DFT results

Crystal  Symmetry  Case  experiment  Theory  Remark  Total magnetic moment per atom [μ_B/atom]
Co1 Fe1 Ni1 Pt1  R3m, No. 160  -  Co1 Fe1 Ni1 Pt1 (alloy, Fm-3m): saturation moment per atom 1.452 μB (50 K, isothermal magnetization)  PBEsol  -  1.4
Co3 Ge1 Ni1 Si3  Amm2, No. 38  -  -  PBEsol  -  0.1
1T-CrTe₂  -  -  saturation moment per atom 0.5667 μB  RPBE  -  0.8
Al1 Eu1 Ga3  I4mm, No. 107  -  -  PBE  -  1.4
Co1 Mn1 P1  P6̄2m, No. 189  -  Co1 Mn1 P1 (Pnma): saturation moment per atom 1 μB (approximate)  PBE  -  1.0
Fe2 Ni1  P3̄m1, No. 164  (101̄0) surface plane, 13.5 Å thick film  -  PW91  -  1.9
Cr3 Te6 V1  R3̄, No. 148  -  -  revPBE  -  1.1
Ni3 Pt1  P4/mmm, No. 123  (110) surface plane, 3.7 Å thick film  -  PBEsol  -  0.6
As2 Cd2 Eu1  P3̄m1, No. 164  -  saturation moment per atom 1.4 μB (trigonal layered, 4 K, magnetometry)  PBEsol  -  1.4
Co  -  film, in (110) orientation,, ca. 9 Å thick, outermost cobalt exchanged for nickel  -  PBEsol  -  1.4
LiFeAs  P4/nmm  -  -  PBE  -  0.1
Co1 Pt1  -  film, in (001) orientation,, ~9 Å slab cut parallel to {10-10} of the hexagonal parent structure, with Rh occupying the outermost Pt sites  -  PBE  -  1.3
Ni3 Pt2  C2/m, No. 12  (100) surface plane, 3.7 Å thick film  -  PBEsol  -  0.7
Al6 Co1  -  film, in (001) orientation,, ca. 13 Å thick, outermost aluminum exchanged for titanium  -  r²SCAN  -  0.1
tetrataenite (NiFe)  -  (101) surface plane, 12.3 Å thick film  -  PBEsol  -  1.7
Se2 V1  P3̄m1, No. 164  two-dimensional structure, N = 3 layers  -  PBE+D3(BJ)  not the ground state  0.1